Simulation summary

## tantalum nitride [P6$_{3}$mc]
r²SCAN results
cell volume per atom: 13 A^3/atom
measured: TaN (P6/mmm): volume = 11.28 Å³/atom (diffraction)

## WMo$_{3}$O$_{12}$ [Pm], (001) biaxial strain, ε = +1%
rVV10 results
average electron effective mass: 1.10 m₀

## Pb2ZrTiO6 [Pmm2], +2% uniaxial strain along [001], other dimensions held
GGA-PBE results
remark: doubtful
hole effective mass (harmonic mean over directions): 0.599 m₀

## CsPt$_{2}$Se$_{3}$ [R$\bar{3}$m]
LAK results
average electron effective mass: 0.41 m₀